- PrAsSe [P4/nmm]: r2SCAN+rVV10 atomic volume 24.4 A^3/atom
- ordered Mg0.75Hg0.25Te [P-43m]: r2SCAN+rVV10 atomic volume 33.7 A^3/atom
- PrY3Zn2 [P4/mmm]: r²SCAN atomic volume 26.7 A^3/atom
- CrB-type LaGa [Cmcm]: r²SCAN atomic volume 28.0 A^3/atom
- MnFeCo2 [P4/mmm]: OFR2 atomic volume 11.2 A^3/atom
- ordered MgSe0.8S0.2 [Immm]: r²SCAN atomic volume 19.9 A^3/atom
- NaLu2F7 [Cmm2]: r²SCAN atomic volume 16.6 A^3/atom
- LiLaNi [Cmcm]: r²SCAN atomic volume 22.3 A^3/atom
- Sc2Ni2Sn [P4/mbm]: r²SCAN atomic volume 16.8 A^3/atom; vs experimental value: volume = 17.00 Å³/atom (diffraction)
- Ti5Re4Al [P4/m]: r²SCAN atomic volume 15.2 A^3/atom
- ZrSi2-type LuGe2: r²SCAN atomic volume 20.0 A^3/atom
- Mo7B3 [P63mc]: r²SCAN atomic volume 12.6 A^3/atom
- ScHf2Sn [P4/mmm]: r²SCAN atomic volume 21.7 A^3/atom
- PrNdSb [I4/mmm]: r²SCAN atomic volume 31.4 A^3/atom
- AsTe2 [C2/m]: rev-vdW-DF2 atomic volume 29.0 A^3/atom
- AgSc5S8 [F-43m]: r²SCAN atomic volume 22.1 A^3/atom
- BiHg2I2 [P-1]: r2SCAN+rVV10 atomic volume 36.0 A^3/atom
- Hf4C3N [R-3m]: r²SCAN atomic volume 12.3 A^3/atom
- Ta3AlB8 [P6/mmm]: r²SCAN atomic volume 9.0 A^3/atom
- Na2PtO2 [Immm]: r²SCAN atomic volume 13.5 A^3/atom; vs experimental value: volume = 13.71 Å³/atom (diffraction)
- Nd3TlC [Pm-3m]: r²SCAN atomic volume 26.9 A^3/atom
- Zr2PSe2 [R-3m]: r2SCAN+rVV10 atomic volume 22.4 A^3/atom
- NbWNi6 [Pmm2]: r²SCAN atomic volume 11.8 A^3/atom
- SrAg3 [Pnma]: r²SCAN atomic volume 23.6 A^3/atom